DFT results

r2SCAN+rVV10 run on Ba4Ru2SO7 (C2/m) finished: density of states within about 0.4 eV of the Fermi level = 0.522 states/eV per atom
GGA-PBEsol run on Ca2TiBiO6 (R3) finished: formation energy = -2.54 eV/atom
MN12-SX run on KTlAu2I4 (I222), ε_biax = -2.4% in the (010) plane finished: computed smallest direct gap = 3.373 eV, hole mass (harmonic mean over directions) = 1.520 m_e
SCAN run on K2SnH5F (I4mm) finished: hole mass (harmonic mean over directions) = 0.886 m_e
GGA-PBEsol run on RbAuF4 (P4/mmm), under an applied pressure of 10 GPa finished: volume = 16.6 Å³/atom [measured: RbAuF4 (I4/mcm) at ambient pressure: volume = 18.86 Å³/atom (diffraction)]
HSE run on Mg2MoO5 (Cmcm) finished: computed band gap = 3.08 eV
rev-vdW-DF2 run on CuIrBr6 (C2/m), constrained to the CuIrCl6 lattice finished: mean distance to the nearest neighbour = 2.421 Å, mean distance from the Br site to its first shell of neighbours = 2.435 Å
mBEEF run on Ca4Sn3O10 (I4/mmm) finished: volume = 13.4 Å³/atom
r²SCAN run on YSc4GaN6 (P2/m), +1.5% uniaxial strain along [100] finished: hole mass (harmonic mean over directions) = 0.395 m_e, energy relative to the unstrained cell = 2.411 meV/atom, uniaxial stress, positive in tension = 4.673 GPa
HSE run on CaZrNb2O8 (I-4m2) finished: computed band gap = 4.81 eV
r²SCAN run on BaCaTi2O6 (P4/mmm) finished: volume = 12.1 Å³/atom
LC-ωPBE run on AgCNS (C2/c), -0.5% biaxial strain in the (100) plane finished: computed smallest direct gap = 8.869 eV